DFT results

Crystal, Space group, Case, Functional, Result, measured
pyrochlore lutetium titanate, Fd-3m, -, HSE06+BSE, refractive index at 589 nm with excitons 2.429, -
tetragonal cobalt disilicide (CoSi2), I4/mcm, at a pressure of 6 GPa, SCAN+rVV10, volume 11 Å³/atom, CoSi2 (Fm-3m) at ambient pressure: volume 12.87 Å³/atom (diffraction)